Computed values

* monoclinic Sn4Ni4AuAg [Pm], +1.2% [010] uniaxial strain: LDA volume per atom 16 Å³ per atom
* monoclinic VZr3Hf2N6 [C2]: MACE-MPA-0 (machine-learned potential) volume per atom 12 Å³ per atom
* IrV3O6 [R3m], -1.5% biaxial strain in the (0001) plane: PET-OMAD-S (machine-learned potential) volume per atom 20 Å³ per atom
* wurtzite gallium mononitride, +1.2% [1-100] uniaxial strain: GGA-PBEsol volume per atom 11 Å³ per atom; vs lab value: unstrained GaN (P63mc): volume 11.52 Å³/atom (diffraction)